{"formula": "cubic perovskite BaZrO₃", "case": "relaxed from Pm-3m", "xc": "HSE06@PBE", "calculated direct band gap [eV]": 5.295, "measured": "smallest direct gap 4.86 eV (cubic perovskite, UV-visible transmittance)"}
{"formula": "SnC", "sg": "R-3m", "xc": "LDA", "DOS within ~0.2 eV of EF [states/eV per atom]": 0.133}
{"formula": "NiAl₇", "sg": "I4/mmm, no. 139", "case": "(001)-plane biaxial strain: +2.4%", "xc": "MEAM (force field)", "min. optical phonon freq. at Γ (imag. as negative) [cm-1]": 125.5}
{"formula": "B2 YRh", "case": "at 4 GPa", "xc": "SevenNet-l3i5 (machine-learned potential)", "cell volume per atom [Å3/atom]": 19.7, "measured": "YRh (Pm-3m) at ambient pressure: volume 19.77 Å³/atom (diffraction)"}
{"formula": "ordered Cu₃Ta₀.₅Nb₀.₅Te₄", "sg": "P-42m, no. 111", "case": "(110)-plane biaxial strain: +0.8%", "xc": "PBEsol", "strain perpendicular to the (110) plane [%]": -0.475}
{"formula": "ordered PbS₀.₉Se₀.₁", "sg": "C2/m, no. 12", "case": "uniaxial strain ∥ [001]: +4.5%, transverse dimensions constant", "xc": "PET-OMAD-S (machine-learned potential)", "strain energy Es [meV/atom]": 12.68, "axial stress under uniaxial loading (tensile positive) [GPa]": 3.047}
{"formula": "Ti4Se3Te5", "sg": "Pm", "xc": "r2SCAN+D3(BJ)", "average Ti-site bond length (8 nearest neighbors) [angstrom]": 2.905}
{"formula": "Sn₂PbSeTe₂", "sg": "P3m1, no. 156", "xc": "PET-OMat-S (machine-learned potential)", "G_VRH [GPa]": 13.60, "VRH Young's modulus [GPa]": 35.33, "C11 [GPa]": 58.45, "C12 [GPa]": 19.77, "C13 [GPa]": 22.73, "C33 [GPa]": 30.19}